DFT results

formula  symmetry  case  lab value  theory  cell volume per atom [Å3/atom]
B6Lu2Y  R-3m  -  -  GGA-PBEsol  11.2
RuCoSi  F-43m  -  -  PET-OMat-S (machine-learned potential)  13.8
wurtzite ZnO  P63mc  at 5 GPa  ZnO (P63mc) at ambient pressure: volume 11.90 Å³/atom (293 K, diffraction)  Tersoff (force field)  11.4
LaZn5  P6/mmm  -  volume 18.36 Å³/atom (296 K, diffraction)  DFT-LDA  16.8